tetragonal TiSrO3 by DFT-r2SCAN (remark: without LO-TO splitting) → highest zone-center phonon 835 cm-1 [observed: TiSrO3 (cubic perovskite, Pm-3m): highest zone-centre phonon 546.1 cm⁻¹ (single crystal, 300 K, FTIR reflectivity)]
K2NiF4-type SnBa2O4 by DFT-HSE06 → theoretical band gap 4.34 eV
SrGeP [P4/nmm, tetragonal] by DFT-PBEsol → theoretical band gap 0.00 eV
Ag3LiNa2C6 [R32, rhombohedral] by DFT (LDA) → volume 17.9 Å³/atom
Al2InN3 [P3m1, trigonal] by PBEsol+D3(BJ) → theoretical band gap 1.26 eV
MgHg4O5 [I-4] by DFT-r2SCAN → volume 16.3 Å³/atom
CdBeGe2P4 [I-4, tetragonal] by DFT-r2SCAN → formation energy -0.21 eV/atom
In3AlN4 [R3m] by PET-MAD-S 1.6 (machine-learned potential) → lowest optical phonon at the zone centre (negative if imaginary) 65.89 cm⁻¹
Sn5Ge3Si2 [R3m, rhombohedral] by SevenNet-0 (machine-learned potential) → shear modulus (Hill average) 12.85 GPa, Young's modulus (Hill average) 35.27 GPa, elastic constant C11 58.92 GPa, elastic constant C12 35.98 GPa, elastic constant C13 38.60 GPa, elastic constant C33 74.72 GPa
Ge5Si3 [Cm, monoclinic], -1% (010) biaxial strain by DFT-PBEsol → lowest optical phonon at the zone centre (negative if imaginary) 64.91 cm⁻¹
B2 HfCo [Pm-3m, cubic] by DFT-HSE06 → magnetic moment 0.49 μB/atom
Ru4Ti4C3N [I4mm, tetragonal] by HISS → volume 11.0 Å³/atom